Computed values

Formula & Space group & Case & Method & Remark & Result & measured \\
\hline
hexagonal Mg2RhSi & P6_3/mmc, #194 & (10-10) surface plane, 10.8 Å film & SCAN+rVV10 & doubtful: it includes the strain energy of another functional's geometry & specific surface energy 1.89 J/m² & - \\
Ti2PS2 & R-3m & - & HSE06+D3(BJ) & - & calculated VBM–CBM gap 0.00 eV & - \\
tetragonal ZrBi & P4/nmm, #129 & (001) surface plane, 6.3 Å film & PBEsol & - & vacuum work function 4.53 eV & - \\
rhombohedral Ge2SiN4 & R3m, #160 & - & r2SCAN & - & lattice parameter a 5.703 Å; lattice parameter c 13.95 Å & - \\
monoclinic Ti3MoC4 & C2/m, #12 & - & PET-OMat-S (machine-learned potential) & - & compression modulus 273 GPa & - \\
orthorhombic NbPt2 & Immm, #71 & Sb-on-Nb substitution (Sb_Nb), 1 in 9 & r²SCAN+SOC & doubtful: it includes the strain energy of another functional's geometry & substitution energy 2.43 eV & - \\
A15 Mo3Sn & - & Ge-on-Mo substitution (Ge_Mo), 1 in 24 & r2SCAN & - & near-Fermi-level density of states (DOS, window half-width ≈ 0.4 eV) 0.571 states/eV per atom & - \\
tetragonal Ag4SnSe5 & I4/m, #87 & (001) surface plane, 10.9 Å film & BEEF-vdW & - & near-Fermi-level density of states (DOS, window half-width ≈ 0.2 eV) 0.451 states/eV per atom & - \\
Zn4Cd6SeSTe8 & P1 & - & LDA & - & calculated VBM–CBM gap 0.57 eV & - \\
LiTl & Pm-3m & (110) surface, 16.9 Å film & HSE06 & - & near-Fermi-level density of states (DOS, window half-width ≈ 0.2 eV) 0.302 states/eV per atom & - \\
trigonal YSiTe3 & P-31m, #162 & nanosheet, 1 layer & HISS & - & CBM effective mass 0.34 m_e & - \\
orthorhombic BaEuH2Cl2 & Imma, #74 & - & HSE06 & - & calculated VBM–CBM gap 2.73 eV & - \\
rhombohedral Li2TlBiCl6 & R-3, #148 & Zn-on-Li substitution (Zn_Li), 1 in 6 & DD-RSH-CAM & doubtful & calculated widest gap in the density of states around E_F 3.014 eV & - \\
NaSrBi & P-62m & - & PBEsol & - & compression modulus 28 GPa & - \\
trigonal NaFeAlH6 & P312, #149 & neutral F in an interstitial position (F_i), 72-atom cell & r²SCAN+rVV10 & doubtful: the cell's symmetry or starting geometry may have kept it from a lower structure & highest spin moment of any atom 0.150 μ_B & - \\
orthorhombic RhPd5 & Cmmm, #65 & (100) surface plane, 7.7 Å film & SG4 & - & calculated VBM–CBM gap 0.00 eV & - \\
tetragonal Ta2AuAl & P4/mmm, #123 & - & PBEsol & - & atomic volume 16.5 A^3/atom & - \\
monoclinic Pb3Sn3S4TeSe & Cm, #8 & - & LDA & doubtful: it includes the strain energy of another functional's geometry & heat of formation -0.47 eV per atom & - \\
monoclinic ordered W0.8Mo0.2S1.2Te0.8 & Cm, #8 & nanosheet, 2 layers & PET-MAD-S 1.6+D3(BJ) (machine-learned potential) & - & energy of cleavage 0.47 J/m² & - \\
hexagonal Sc3Zn4Si2 & P-62m, #189 & - & HSE06 & - & elastic stiffness constant C33 180.0 GPa; elastic stiffness constant C44 95.89 GPa; Poisson's ratio (Voigt–Reuss–Hill average) 0.184; speed of sound (longitudinal, polycrystalline) 6.358 km/s; transverse elastic wave velocity in the polycrystal 3.957 km/s; Debye temperature from elastic constants 508.0 K & - \\
orthorhombic Ti3SiO & Cmcm, #63 & (110) surface plane, 11.9 Å film & BEEF-vdW & - & near-Fermi-level density of states (DOS, window half-width ≈ 0.2 eV) 0.678 states/eV per atom & - \\
In6Al2P7Sb & R3m & neutral In vacancy (site 6 of 6), 48-atom cell, from the pure elements & PET-OMat-S+D3(BJ) (machine-learned potential) & - & defect formation energy 3.67 eV & - \\
tetragonal Nb5Pd4Au & P4/mmm, #123 & - & r²SCAN+SOC & doubtful: it includes the strain energy of another functional's geometry & heat of formation -0.28 eV per atom & - \\
orthorhombic Ti6CoCu5 & Cmm2, #35 & (010) surface plane, 12.9 Å film & r²SCAN+rVV10 & - & specific surface energy 2.05 J/m² & - \\
cubic Cs2CoF6 & Fm-3m, #225 & - & PBEsol & - & near-Fermi-level density of states (DOS, window half-width ≈ 0.4 eV) 0.481 states/eV per atom; spin polarisation near the Fermi level -93.24 %; highest spin moment of any atom 0.790 μ_B & - \\
orthorhombic MnAlSi & Pnma, #62 & neutral vacancy on the Si sublattice (V_Si), 24-atom cell, from the pure elements & PBEsol & - & defect formation energy 3.34 eV & - \\
wurtzite-stannite Cu2CdSnS4 & - & - & HSE06 & doubtful & calculated widest gap in the density of states around E_F 1.266 eV & Cu2CdSnS4 (I-42m): band gap 1.38 eV \\
BaMo3Te3 & - & (0001) film, about 11 Å thick & PBEsol & - & vacuum work function 3.35 eV & - \\
tetragonal Hf3TaFe4 & P4/mmm, #123 & - & r2SCAN & - & net spin moment 0.15 Bohr magnetons per atom & - \\
triclinic YMnGeO5 & P-1, #2 & neutral vacancy on the Mn sublattice (V_Mn) (site 1 of 2), 32-atom cell & HSE06 & - & calculated widest gap in the density of states around E_F 2.227 eV; calculated energy separation between the highest filled and lowest empty states 2.227 eV; net spin magnetization integrated over the cell 3 μ_B; highest spin moment of any atom 2.668 μ_B & - \\
BaYPt2P2 & P-3m1 & (11-20) surface, 4.1 Å film & r2SCAN & - & calculated VBM–CBM gap 0.00 eV & - \\
hexagonal ZrCu3 & P6_3/mmc, #194 & (0001) surface plane, 6.3 Å film & WC & - & vacuum work function 4.05 eV & - \\